With r2SCAN+D4, we obtain for As2Te2Se (R-3m, No. 166) a shear modulus G of 22 GPa and a Young's modulus of 53 GPa.

Calculations on B2C3N6 (R-3c, No. 167) with a calculation of effective masses (r2SCAN on HSE06's structure, without spin-orbit coupling) yield an absolute CBM offset between spin channels of 0.00 eV, a vertical energy gap from the conduction band edge to the next band up of 0.33 eV, a minimum energy spacing between the highest and second-highest valence bands near the band edge of 0.00 eV, a hole effective mass in the lightest direction of 1.26 m0, a magnitude of the exchange splitting of the valence band edge of 0.00 eV and an energy separation between the highest and second-highest valence bands at the VBM k-point of 0.02 eV.

With r²SCAN, we obtain for LaPaNi2Si2 (P-3m1, No. 164) a calculated density of 7.89 g cm⁻³, a formation energy with respect to competing phases of -7 meV atom⁻¹, a cohesive energy of 5.57 eV/atom and a N(EF) of 0.34 per eV per atom.

With r2SCAN+rVV10, we obtain for RbLi4Ti16Ga14Al4 (P4/mmm, No. 123) a calculated density of 4.92 g cm⁻³, a formation energy with respect to competing phases of 25 meV atom⁻¹, a cohesive energy of 4.13 eV/atom and a N(EF) of 0.58 per eV per atom.

Calculations on KBa2BiI2 (P-3m1, No. 164) with HSE yield a computed minimum direct band gap of 1.72 eV and a computed band gap including spin-orbit coupling of 1.20 eV.

With r²SCAN, we obtain for GaAlAs2 (Pmc21) a formation enthalpy of -0.53 eV/atom.

With RPBE, we obtain for the Zr4C3O(100) surface (Pm-3m, No. 221) (slab: large) a hydrogen adsorption energy calculated with the RPBE functional of 0.01 eV.

With r²SCAN, we obtain for Ta7Nb2Bi2 (I4/mmm, No. 139) a shear modulus G of 25 GPa and a Young's modulus of 67 GPa.

With r²SCAN, we obtain for RbZr2S4 (P21/m) a calculated density of 3.46 g cm⁻³, a formation energy with respect to competing phases of -30 meV atom⁻¹, a cohesive energy of 5.28 eV/atom and a N(EF) of 0.37 per eV per atom.

With HSE, we obtain for Ruddlesden–Popper Ba3Sn2O7 a magnetization M of 0.00 μ_B/atom.

With HSE, we obtain for Sn(SO4)2 (Pa-3, No. 205) (carriers: electrons) a smallest principal electron effective mass (HSE06) of 0.38 m0, a HSE06 conduction-band effective mass in the heavy-mass direction of 0.38 m0, an assured conduction-band density of states effective mass at the HSE06 level of 0.37 m0, a HSE06 Fermi surface complexity factor for electrons of 1, an assured electron Fermi-surface complexity factor Nv*K* at the HSE06 level of 1 and a minimum same-k energy spacing from the lowest conduction band to the next near the conduction band minimum in HSE06 of 2.58 eV.

Calculations on AlO (P63/mmc) with r²SCAN yield a formation enthalpy of -2.45 eV/atom.

Calculations on a neutral vacant oxygen site in Zr24IrO47 (P1, No. 1) (O-rich) with r²SCAN yield a ΔEf of 3.47 eV.

With r²SCAN, we obtain for the Ti2Ta2C3(001) surface (C2/m, No. 12) a r2SCAN-calculated hydrogen adsorption energy ΔE_H of -1.32 eV.

With HSE, we obtain for Cs2TiSi2Te6 (C2/m) a computed Eg of 0.70 eV.

With r²SCAN, we obtain for a neutral N vacancy in AlSi3N (Cc) a total magnetic moment difference (cell with one vacancy minus perfect cell) of 1 μB.

Calculations on Al4Ge3SiTe4 (R-3m) with HSE yield a computed minimum direct band gap of 1.25 eV and a computed band gap including spin-orbit coupling of 1.19 eV.

Experiment gives Cu3Mo2O9 (Pnma) a volume of 13.74 Å³/atom (diffraction). Calculations on cupromolybdite (Cu3Mo2O9) with r²SCAN yield a cell volume per atom of 13.8 Å^3/atom.

Calculations on the (10-3) surface of YTa3N6 (P21/m) with r²SCAN yield an ionisation energy of 5.27 eV.

With r2SCAN+rVV10, we obtain for the In2GeS4(211) surface (Imma, No. 74) (remark: perhaps lowered by a distortion) a surface energy of 0.41 J/m^2.

Calculations on CsPa3O2N4 (C2/m) with r2SCAN+rVV10 yield a shear modulus G of 38 GPa and a Young's modulus of 101 GPa.

Calculations on Na9Ag3BiNb3O16 (R3m, No. 160) with r²SCAN yield a cell volume per atom of 12.8 Å^3/atom.

With r²SCAN, we obtain for La2Mo2O9 (P1, No. 1) a cell volume per atom of 14.3 Å^3/atom.

With r²SCAN, we obtain for the Zr2AlGeSi2(111) surface (Amm2, No. 38) a surface energy of 1.58 J/m^2.

Calculations on the (-111) surface of GdZn7TiV15O48 (P1) with r²SCAN yield a surface energy of 0.56 J/m^2.

With r2SCAN+rVV10, we obtain for In5Te6 (C2/m, No. 12) a bulk modulus K of 44 GPa.

With r²SCAN, we obtain for the (001) surface of Sr2HfGeO6 (I4/m) (remark: from the mean of two faces 2.0 eV apart; about 1.9 eV more on a face of like energy) an EA (semi-local DFT) of -0.10 eV and a semilocal ionization energy of 5.15 eV.

With G0W0 with the Bethe-Salpeter equation (from r2SCAN), we obtain for scheelite-type HfGeO4 (remark: estimated for the indirect exciton, with the direct one at 6.42 eV) a computed Eg^opt (G0W0+BSE) of 6.30 eV.

With r²SCAN, we obtain for Ti21Ge11 (Amm2, No. 38) a shear modulus G of 80 GPa and a Young's modulus of 200 GPa.

With r²SCAN, we obtain for Ti3Tc3Co (Cmcm) a magnetization M of 0.00 μ_B/atom.

In the lab, GaPO4 (P3121) shows a volume of 12.74 Å³/atom (293 K, diffraction). Calculations on berlinite-type GaPO4 with HSE yield a cell volume per atom of 13.3 Å^3/atom.

Calculations on Li4Sr3Si2N6 (C2/m, No. 12) with PBE0 yield a formation enthalpy of -0.96 eV/atom.